Calculated properties

1. InFe2GaO6 (space group P-3m1, trigonal): PBE net magnetic moment μ 0.85 μB/atom
2. SiSn (space group P3m1), -1.5% biaxial strain in the (0001) plane: PBE (remark: doubtful: the gap is so narrow that the bands may be inverted) CBM effective mass 0.16 m_0
3. KLaHf2Se6 (space group P4/mmm, tetragonal), using the KLaRu2Se6 cell parameters: WC (remark: doubtful) mean density of states in a window of roughly ±0.2 eV centred on E_F 0.059 states/eV per atom
4. PdSe2 (space group Pa-3, cubic), -0.75% (110) biaxial strain: r2SCAN average volume per atom 20.1 Å^3/atom [expt.: unstrained PdSe2 (Pbca): volume 21.20 Å³/atom (diffraction)]
5. ordered Sn0.1Si0.9 (space group I-4, tetragonal): GFN1-xTB (tight binding) average volume per atom 22.7 Å^3/atom
6. PbSnO2 (space group P4mm, tetragonal): SevenNet-l3i5+D3(BJ) (machine-learned potential) average volume per atom 18.5 Å^3/atom
7. Ti2Rh (space group I4/mcm, tetragonal), using the Zr2Rh cell parameters: revTPSS mean density of states in a window of roughly ±0.2 eV centred on E_F 1.572 states/eV per atom
8. W2NbGe2Si4 (space group C2/m): PET-OMAD-S (machine-learned potential) average volume per atom 14.2 Å^3/atom